Computed values

Measurements on AlN (P63mc) find a band gap of 5.9 eV (hexagonal, 293 K). G₀W₀@r2SCAN gives wurtzite AlN [P63mc] (on the r2SCAN structure) a calculated least direct gap of 6.40 eV.
r2SCAN0 predicts that monoclinic Li2MoO6Te [P21/c] has a calculated least direct gap of 5.45 eV.
Measurements on RbF (Fm-3m) find a band gap of 10.3 eV. HISS gives rock-salt RbF [Fm-3m] (on the r2SCAN structure) a calculated least direct gap of 8.85 eV.
Experimentally, Dy2S3 (Pnma) has a band gap of 1.77 eV (orthorhombic). DFT-PBEsol gives α-dysprosium(III) sulfide (remark: 4f levels left out) a calculated least direct gap of 0.52 eV.
DD-RSH-CAM gives Li2SiO3 [Cmc21] (on the r2SCAN structure) a calculated least direct gap of 10.20 eV.
Experimentally, RbH3Se2O6 (P212121) has an optical gap of 4.84 eV (single crystal, 293 K, optical absorption edge). r2SCANh predicts that orthorhombic RbH3Se2O6 [P212121] (at the r²SCAN equilibrium geometry) has a calculated least direct gap of 5.49 eV.
In experiments on Y2O3 (Ia-3), the band gap is 5.6 eV (approximate). r2SCAN0 gives cubic Y2O3 [Ia-3] (on the r2SCAN structure) a calculated least direct gap of 6.71 eV.
B3LYP gives rhombohedral antimony telluride (geometry optimized at the r²SCAN+rVV10 level) (remark: it relaxed far from the starting structure) a calculated least direct gap of 0.80 eV.
r2SCANh predicts that monoclinic Li6Rb5B11O22 [C2] has a calculated least direct gap of 6.00 eV.
HSE06+D3 gives orthorhombic sodium ferrite (NaFeO2) [Pna21] a calculated least direct gap of 4.70 eV.
PBE0 gives triclinic K2Mn(SO4)2·2H2O [P-1] (geometry optimized at the r²SCAN+U level) a calculated least direct gap of 6.85 eV.
HSE06+D3 predicts that trigonal CsTa3O12Se2 [P-3m1] has a calculated least direct gap of 4.25 eV.